Calculations on InNbO4 [P2/c] with PBE+D3 yield a single-crystal elastic constant C33 of 269 GPa, a single-crystal elastic constant C44 of 65.2 GPa and a single-crystal elastic constant C66 of 52.9 GPa.

Experimentally, KMgF3 (Pm-3m) has a C44 of 49.83 GPa. Calculations on perovskite KMgF3 [Pm-3m] with LAK yield a single-crystal elastic constant C33 of 166 GPa, a single-crystal elastic constant C44 of 52.8 GPa and a single-crystal elastic constant C66 of 52.8 GPa.

Calculations on gamma-TiAl [P4/mmm] with MS2 yield a single-crystal elastic constant C33 of 170 GPa, a single-crystal elastic constant C44 of 119 GPa and a single-crystal elastic constant C66 of 50.2 GPa.

With BLYP, we obtain for C15 TaV2 a single-crystal elastic constant C33 of 226 GPa, a single-crystal elastic constant C44 of 23.8 GPa and a single-crystal elastic constant C66 of 23.8 GPa.

Calculations on K2Cd(CN)4 [Fd-3m] with SCAN yield a single-crystal elastic constant C33 of 23.5 GPa, a single-crystal elastic constant C44 of 2.6 GPa and a single-crystal elastic constant C66 of 2.6 GPa.

Calculations on NiSO4·H2O [C2/c] with r²SCAN+rVV10 yield a single-crystal elastic constant C33 of 106 GPa, a single-crystal elastic constant C44 of 38.1 GPa and a single-crystal elastic constant C66 of 15.6 GPa.

In experiments on LuPO4 (I41/amd), the C33 is 382 GPa (Brillouin scattering), the C44 is 84.6 GPa (Brillouin scattering) and the C66 is 21.7 GPa (Brillouin scattering). Calculations on zircon-type LuPO4 [I41/amd] with DFT-PBE yield a single-crystal elastic constant C33 of 360 GPa, a single-crystal elastic constant C44 of 76.4 GPa and a single-crystal elastic constant C66 of 23.0 GPa.

Experiment gives Ti5Si3 (P63/mcm) a C33 of 268 GPa (hexagonal Ti5Si3, 298 K), a C44 of 93 GPa (hexagonal Ti5Si3, 298 K) and a C66 of 89.3 GPa (single crystal, rectangular parallelepiped resonance). Calculations on D88 Ti5Si3 with DFT-PBE yield a single-crystal elastic constant C33 of 268 GPa, a single-crystal elastic constant C44 of 92.8 GPa and a single-crystal elastic constant C66 of 84.8 GPa.

Experimentally, SrF2 (Fm-3m) has a C44 of 31.28 GPa (fluorite, single crystal, 300 K, ultrasonic). With DFT-PBE, we obtain for strontiofluorite (SrF2) a single-crystal elastic constant C33 of 116 GPa, a single-crystal elastic constant C44 of 28.0 GPa and a single-crystal elastic constant C66 of 28.0 GPa.

When FeS2 (Pa-3) is measured, the C44 is 114 GPa (pyrite, single crystal, 298 K). With optB86b-vdW, we obtain for iron pyrite (FeS2) a single-crystal elastic constant C33 of 417 GPa, a single-crystal elastic constant C44 of 116 GPa and a single-crystal elastic constant C66 of 116 GPa.

Measurements on Sc (P63/mmc) find a C33 of 106.2 GPa (single crystal, 300 K), a C44 of 27.7 GPa (α, hcp, 300 K) and a C66 of 29.8 GPa (hcp, 300 K). Calculations on hcp Sc [P63/mmc] with revPBE+D3 yield a single-crystal elastic constant C33 of 109 GPa, a single-crystal elastic constant C44 of 33.5 GPa and a single-crystal elastic constant C66 of 35.4 GPa.

Calculations on Ca2CuO3 [Immm] with revPBE+D3 yield a single-crystal elastic constant C33 of 269 GPa, a single-crystal elastic constant C44 of 104 GPa and a single-crystal elastic constant C66 of 41.3 GPa.

In the lab, PbMoO4 (I41/a) shows a C33 of 92 GPa (wulfenite, 298 K), a C44 of 26.7 GPa (single crystal) and a C66 of 33.7 GPa (experiment of Coquin 1971). With rVV10, we obtain for wulfenite (PbMoO4) [I41/a] a single-crystal elastic constant C33 of 96.3 GPa, a single-crystal elastic constant C44 of 27.2 GPa and a single-crystal elastic constant C66 of 40.5 GPa.

With PBE0, we obtain for chalcopyrite CuGaTe2 a single-crystal elastic constant C33 of 77.0 GPa, a single-crystal elastic constant C44 of 36.5 GPa and a single-crystal elastic constant C66 of 36.1 GPa.

Experiment gives HfV2 (Fd-3m) a C44 of 17 GPa (Laves C15, 200 K). With rev-vdW-DF2, we obtain for C15 HfV2 a single-crystal elastic constant C33 of 158 GPa, a single-crystal elastic constant C44 of 2.2 GPa and a single-crystal elastic constant C66 of 2.2 GPa.

Calculations on CaTiSiO5 [C2/c] with PBE0 yield a single-crystal elastic constant C33 of 263 GPa, a single-crystal elastic constant C44 of 58.5 GPa and a single-crystal elastic constant C66 of 77.1 GPa.